{"compound": "B6N5P", "space_group": "Cm", "system": "+1.6% biaxial strain in the (001) plane, other dimensions held", "method": "rev-vdW-DF2", "average in-plane normal stress (+ tensile, − compressive) [GPa]": 6.234}
{"compound": "GaAlN₂", "space_group": "P3m1, trigonal", "system": "-2% biaxial strain in the (0001) plane", "method": "PBE", "low-frequency dielectric constant": 9}
{"compound": "ScInN₂", "space_group": "Amm2, orthorhombic", "method": "PBEsol", "E_f [eV/atom]": -0.9}
{"compound": "Al4P2NSb", "space_group": "Pmm2", "method": "PBE", "cell volume per atom [Å³ per atom]": 19}
{"compound": "Nb₃WO₈", "space_group": "Cmmm, orthorhombic", "method": "SevenNet-0 (machine-learned potential)", "remark": "doubtful: it relaxed to a cell whose proportions differ from the given one's by over 8%", "lowest zone-centre optic mode frequency (negative when imaginary) [cm⁻¹]": 74.16}
{"compound": "tetradymite-type Sb₂SeTe₂", "system": "+3% biaxial strain in the (0001) plane", "method": "PBE+D3(BJ)", "strain along the (0001) plane normal [%]": -3.292}
{"compound": "θ-alumina", "system": "-1.6% biaxial strain in the (001) plane", "method": "PBEsol", "CBM effective mass [m_0]": 0.39}
{"compound": "Cu₂InGaO₄", "space_group": "P3̄m1, trigonal", "system": "+2.4% biaxial strain in the (0001) plane, other dimensions held", "method": "PBE", "calculated band gap [eV]": 0.2}
{"compound": "ZrVS4", "space_group": "P-6m2", "system": "+0.5% biaxial strain in the (0001) plane", "method": "PBE+D3(BJ)", "N(E) within ~0.2 eV of E_F [states/eV per atom]": 0.340, "spin polarization P close to the Fermi level [%]": -52.03, "largest single-site spin moment (m_max) [Bohr magnetons]": 0.731, "strain energy E_s [meV per atom]": 0.585, "average in-plane normal stress (+ tensile, − compressive) [GPa]": 0.969}
{"compound": "Ga2PAs", "space_group": "R3m", "method": "LDA", "harmonic mean of the directional hole effective masses [m_0]": 0.146, "Voigt–Reuss–Hill shear modulus [GPa]": 50.64, "E_VRH [GPa]": 125.9, "elastic modulus C11 [GPa]": 158.0, "elastic modulus C12 [GPa]": 48.53}
{"compound": "scandium nitride", "space_group": "P6₃/mmc, hexagonal", "method": "PBE", "calculated minimum direct band gap [eV]": 1.107, "observed": "ScN (rock-salt, Fm-3m): smallest direct gap = 2.1 eV"}
{"compound": "Cs₃ZnCl₅", "space_group": "I4/mcm, tetragonal", "system": "+1.5% uniaxial strain along [100]", "method": "PBEsol", "cell volume per atom [Å³ per atom]": 33, "observed": "unstrained Cs3ZnCl5 (I4/mcm): volume = 34.39 Å³/atom (292 K, diffraction)"}
{"compound": "ReCl6", "space_group": "R-3", "method": "SCAN", "remark": "doubtful: the run may have ended in a false, metastable or unconverged electronic or spin state", "N(E) within ~0.2 eV of E_F [states/eV per atom]": 0.893, "largest single-site spin moment (m_max) [Bohr magnetons]": 0.000}
{"compound": "NaScHf₂O₆", "space_group": "I4̄2m, tetragonal", "method": "SevenNet-l3i5 (machine-learned potential)", "lowest zone-centre optic mode frequency (negative when imaginary) [cm⁻¹]": -224.1}
{"compound": "tin monoxide", "system": "two-dimensional crystal", "method": "WC", "EA [eV]": 2.5}
{"compound": "TaNbC₂", "space_group": "R3̄m, rhombohedral", "method": "RPBE", "remark": "doubtful: it includes the strain energy of another functional's geometry", "energy relative to the P3m1 ordering [meV per atom]": -2.051}